Simulation summary

## cadmium(II) chloride (No. 166), sheet, N = 3 layers
PBE+D3(BJ) results
calculated energy band gap: 3.65 eV
measured: bulk CdCl2 (R-3m): band gap 6.4 eV (single crystal, near-normal-incidence reflectance)

## Ta2BP (R-3m), (11-20) surface, 10.0 Å film
DFT-PBEsol results
calculated energy band gap: 0.00 eV

## Ge1 O4 Zr1 (No. 11), (010)-oriented surface, 7.4 Å thick
DFT-PBE results
calculated energy band gap: 3.32 eV

## orthorhombic tin(II) sulfide (No. 62), (010)-oriented surface, 4.0 Å thick
HSE06@PBE results
calculated energy band gap: 1.81 eV
measured: bulk SnS (herzenbergite, Pnma): band gap 1.1 eV (indirect)

## wurtzite GeC (P63mc)
HSE06@PBE results
calculated energy band gap: 3.18 eV

## Cd2 S3 Se3 Zn4 (No. 8)
PW91 results
calculated energy band gap: 1.06 eV

## BiSbSeTe2 (R3m)
r²SCAN+D3(BJ) results
calculated energy band gap: 0.17 eV

## AlGaSb2 (P3m1)
DFT (LDA) results
remark: doubtful: the gap is so narrow that the bands may be crossed or inverted
calculated energy band gap: 0.04 eV